Calculated properties

tetragonal BaAl₂Te₄ (space group #87) by r2SCAN+rVV10 => volume 35 Å3/atom [measured: BaAl2Te4 (P4/nbm): volume 34.77 Å³/atom (diffraction)]
trigonal CsCdUI₆ (space group #149) by r2SCAN+U => volume 53 Å3/atom
K3Ce2NpN6 (space group C2/m) by r2SCAN => volume 17 Å3/atom
tetragonal BaTl₂Sb (space group #99) by r2SCAN+rVV10 => volume 34 Å3/atom